DFT results

Formula	Space group	Method	Energy of formation [eV/atom]	observed
Li3As	Fm-3m, no. 225	PBE	-0.70	Li3As (P63/mmc): formation enthalpy = -340 kJ/mol
PdUSb	P63/mmc, no. 194	r2SCAN+rVV10	-0.69	-
anti-litharge CuI	-	r2SCAN+rVV10	-0.17	CuI (marshite, F-43m): formation enthalpy = -67.8 kJ/mol, or -0.351 eV/atom (298 K)
K2S3	Cmc21, no. 36	r2SCAN+rVV10	-0.97	formation enthalpy = -467 kJ/mol (at 298 K, from a table of recommended values)